Computed values

Hf3NbO8 (space group P-4m2), biaxially strained by +1.6% in the (110) plane / r²SCAN / ε_⊥ (normal to the (110) plane) -0.782 %
CdSn3S4 (space group P4mm), at 2 GPa / rev-vdW-DF2 / atomic volume 23 Å^3/atom
CdPbSn (space group Fmmm) / LDA (remark: without LO-TO splitting) / highest phonon wavenumber at q = 0 (without LO–TO splitting) 173 cm^-1
GaAl3O6 (space group R3) / LDA / atomic volume 9 Å^3/atom
double perovskite Ba2CaWO6 (space group Fm-3m), biaxially strained by +0.8% in the (001) plane / PBEsol (remark: doubtful) / electron band mass 0.81 mₑ
MoP (space group P-6m2), -1% biaxial strain in the (10-10) plane / PET-OMAD-S (machine-learned potential) / atomic volume 14 Å^3/atom [measured: unstrained MoP (P-6m2): volume 14.35 Å³/atom (diffraction)]
PtNiAl2 (space group P4/mmm), [010]–[001] shear strain: +1.12% / optB88-vdW (remark: without LO-TO splitting) / highest phonon wavenumber at q = 0 (without LO–TO splitting) 371 cm^-1
TiTaSe4 (space group P-3m1) / LDA (VWN) / DOS within ~0.2 eV of E_F 0.478 states/eV per atom
AuCu3-type ScIn3 (space group Pm-3m) / PET-OMAD-S (machine-learned potential) / longitudinal acoustic velocity (polycrystalline average) 3.657 km/s / transverse elastic wave velocity in the polycrystal 1.899 km/s / Debye temperature (elastic) 225.9 K
Hf3GeO8 (space group P-43m), -1% biaxial strain in the (111) plane / SevenNet-l3i5 (machine-learned potential) / strain energy 2.010 meV per atom / ⟨σ_∥⟩ (tension positive) -3.017 GPa
Pb2TiNbO6 (space group Pmm2) / rev-vdW-DF2 / DOS within ~0.2 eV of E_F 0.255 states/eV per atom
TiTaSeTe3 (space group P3m1), in the WTaSeTe3 lattice / vdW-DF2 / DOS within ~0.2 eV of E_F 0.756 states/eV per atom
ordered Sn0.5Si0.5O2 (space group P2), biaxially strained by +2.4% in the (010) plane / MACE-MPA-0 (machine-learned potential) / atomic volume 15 Å^3/atom
BiInO2Se (space group I4mm) / LDA / atomic volume 17 Å^3/atom
NbZrS2Te2, two-dimensional structure, +2.4% in-plane biaxial strain / r2SCAN+rVV10 / E_vac − E_F 5.0 eV
NbMoSe3Te (space group P3m1) / vdW-DF-cx / atomic volume 22 Å^3/atom
Hg7SeSTe5 (space group Cm) / PBEsol / computed band gap E_g 0.0 eV
K2AgCoF6 (space group Fm-3m), +1% biaxial strain in the (001) plane, other dimensions held / PBE / computed band gap E_g 0.0 eV
W2S3Se, sheet, +3% uniaxial strain along a shortest lattice vector, other dimensions held / HSE06@PBE / computed E_g (direct) 2.289 eV
WTaN2 (space group P-3m1) / PBE / E_form -0.6 eV per atom
GaP (space group Fm-3m), on the lattice of InP / GFN1-xTB (tight binding) (remark: without LO-TO splitting) / highest phonon wavenumber at q = 0 (without LO–TO splitting) 85 cm^-1 [measured: unstrained GaP (F-43m): highest zone-centre phonon 366 cm⁻¹ (300 K, infrared reflectivity)]
BaGaGeH (space group P3m1), under biaxial strain of +4.5% in the (11-20) plane, other dimensions fixed / PBE+D3 / lowest optical-branch frequency at the BZ center (negative for an imaginary mode) 78.11 cm^-1
AgCu2AuSn2 (space group I4mm) / PBE / DOS within ~0.2 eV of E_F 0.314 states/eV per atom
YAH (YAlO3) / PET-OMAD-S (machine-learned potential) / atomic volume 12 Å^3/atom [measured: volume 12.34 Å³/atom (diffraction)]
BaAg2SnS4 (space group I222), biaxially strained by +0.5% in the (001) plane / r²SCAN / atomic volume 25 Å^3/atom [measured: unstrained BaAg2SnS4 (I222): volume 24.78 Å³/atom (diffraction)]
Li2SbAsO6 (space group R-3), R-3-ordered, unlike-pair fraction 100% / PBEsol / electron band mass 0.46 mₑ
Ca2BiVO6 (space group I4/m) / PET-OMat-S (machine-learned potential) / lowest optical-branch frequency at the BZ center (negative for an imaginary mode) -174.0 cm^-1
AlBN2 (space group P-4m2), -2.4% biaxial strain in the (001) plane / LDA (VWN) (remark: doubtful) / direction-averaged hole mass m_h (harmonic mean) 0.848 mₑ
wurtzite CuCl (space group P63mc), biaxially strained by +0.5% in the (0001) plane / PBE / strain energy 0.084 meV per atom / ⟨σ_∥⟩ (tension positive) 0.314 GPa
Co2Ni2SiGe (space group Pm), ε = +1.5% along [001], all other strain components zero / SCAN (remark: doubtful) / DOS within ~0.4 eV of E_F 0.711 states/eV per atom
Ta4Co7Cu (space group C2/m), biaxially strained by -0.5% in the (100) plane / EAM (force field) / strain energy 0.616 meV per atom / ⟨σ_∥⟩ (tension positive) -1.544 GPa
ordered Sn0.5Ge0.25Si0.25 (space group Pmm2), uniaxially strained by -1% along [001] / GFN1-xTB (tight binding) / atomic volume 28 Å^3/atom